## WHfS2Se2 (space group P3m1, trigonal), 1 + 1 superlattice
PBE+D3(BJ) results
density of states N(E) averaged over approximately EF ± 0.4 eV: 0.202 states/eV per atom

## PtNiFe4B6 (space group Amm2, orthorhombic), 1 + 1 superlattice
DFT-PBE results
remark: doubtful: the average over energy may be far from the value at the Fermi level itself, and can even change the other way
density of states N(E) averaged over approximately EF ± 0.4 eV: 0.549 states/eV per atom
spin polarization near EF: -25.11 %

## SnBa2GeO6 (space group P4/mmm, tetragonal), 1 + 1 superlattice
DFT-PBE results
remark: doubtful
density of states N(E) averaged over approximately EF ± 0.4 eV: 0.057 states/eV per atom

## PdPt3Ge4 (space group Pm, monoclinic)
DFT-PBE results
density of states N(E) averaged over approximately EF ± 0.4 eV: 0.272 states/eV per atom

## gadolinium(III) nitride (space group Fm-3m, cubic)
DFT-PBEsol results
density of states N(E) averaged over approximately EF ± 0.4 eV: 0.079 states/eV per atom
spin polarization near EF: 61.50 %
highest spin magnetic moment among all atomic sites: 6.810 μ_B
observed: GdN (Fm-3m): ordered moment 7 μB (film, 79.4 nm, for Gd, SQUID saturation magnetisation)

## Cu3PtNiIr (space group P3m1, trigonal), 1 + 1 superlattice
DFT-PBE results
density of states N(E) averaged over approximately EF ± 0.4 eV: 0.823 states/eV per atom
spin polarization near EF: -15.28 %
highest spin magnetic moment among all atomic sites: 0.610 μ_B

## CoNiY (space group Imma, orthorhombic)
DFT-r2SCAN results
density of states N(E) averaged over approximately EF ± 0.4 eV: 0.748 states/eV per atom
spin polarization near EF: -46.76 %
highest spin magnetic moment among all atomic sites: 1.345 μ_B

## CuNiMn2Sb2 (space group P-4m2, tetragonal)
DFT-PBEsol results
density of states N(E) averaged over approximately EF ± 0.4 eV: 0.391 states/eV per atom
spin polarization near EF: -4.93 %
highest spin magnetic moment among all atomic sites: 3.805 μ_B

## ordered W0.5Mo0.5N (space group P6_3/mmc, hexagonal)
DFT-r2SCAN results
density of states N(E) averaged over approximately EF ± 0.4 eV: 0.344 states/eV per atom

## Al4Cu2NiCo (space group P4/mmm, tetragonal), 1 + 1 superlattice
DFT-PBEsol results
density of states N(E) averaged over approximately EF ± 0.4 eV: 0.318 states/eV per atom
spin polarization near EF: -2.44 %
highest spin magnetic moment among all atomic sites: 0.524 μ_B

## TaZrGe2Si2 (space group P2, monoclinic), 2 + 2 superlattice
MS2 results
density of states N(E) averaged over approximately EF ± 0.4 eV: 0.282 states/eV per atom

## Cd2TeSe (space group P4/nmm), 4 + 4 superlattice
DFT-PBE results
remark: doubtful: the k-mesh, or the interpolation on it, may be too coarse
density of states N(E) averaged over approximately EF ± 0.4 eV: 0.254 states/eV per atom

## TiHfN (space group Pmn2_1, orthorhombic)
DFT-r2SCAN results
density of states N(E) averaged over approximately EF ± 0.4 eV: 0.451 states/eV per atom

## SnVSe4 (space group P2/m, monoclinic)
DFT (LDA) results
density of states N(E) averaged over approximately EF ± 0.4 eV: 0.615 states/eV per atom
spin polarization near EF: 13.53 %
highest spin magnetic moment among all atomic sites: 0.339 μ_B

## Re2Mo2S2Se5Te (space group P3m1), 2 + 2 superlattice
DFT-PBEsol results
density of states N(E) averaged over approximately EF ± 0.4 eV: 0.456 states/eV per atom

## BiLi2Ag (space group Fm-3m, cubic)
AM05 results
remark: doubtful: the cell's symmetry or starting geometry may have kept it from a lower structure
density of states N(E) averaged over approximately EF ± 0.4 eV: 0.269 states/eV per atom